Simulation summary

Crystal; Space group; System; Theory; Remark; Result; expt.
L12 Pd3Ti; Pm-3m; -; HISS; -; density of states within about 0.4 eV of the Fermi level 0.496 states/eV per atom; -
monoclinic Pb2HgI4; C2/m; -; SOGGA11; -; "mean electronic relative permittivity 4.176; long-wavelength refractive index (mean over directions) 2.043"; -
TiAl3-type Pt3V; -; +2% biaxial strain in the (100) plane; PBEsol; -; net moment 0.13 μB/atom; unstrained Pt3V (I4/mmm): saturation moment per atom 0.025 μB (4.2 K, high-field magnetization to 150 kOe)
monoclinic Au2Ti; P2/m; -; r2SCAN; -; net moment 0.50 μB/atom; -
beta-elemental tin; I4_1/amd; +2% biaxial strain in the (110) plane, other dimensions held; r2SCAN; -; lowest optical phonon at the zone centre (negative if imaginary) 48.30 cm⁻¹; -
orthorhombic In3NiLa4; Pmm2; -; r2SCAN; -; density of states within about 0.2 eV of the Fermi level 0.912 states/eV per atom; -
rhombohedral CdSrAg2Cl6; R3; -; r2SCAN; -; volume 26.0 Å³/atom; -
trigonal W3NbSe7Te; P3m1; -; r2SCAN+D3(BJ); without LO-TO splitting; top optical phonon 320 cm-1; -